Computed values

- Li2AuSn (F-43m), (110) surface: DFT-r2SCAN electron work function 4.12 eV
- UO2F2 (R-3m): r2SCAN+rVV10 V/N 15.3 A^3/atom [lab value: volume = 16.03 Å³/atom (diffraction)]
- RhTi(101) surface (P4/mmm): r2SCAN+rVV10 electron work function 4.31 eV
- TaAgBa3O6 (R-3c): DFT-r2SCAN V/N 16.8 A^3/atom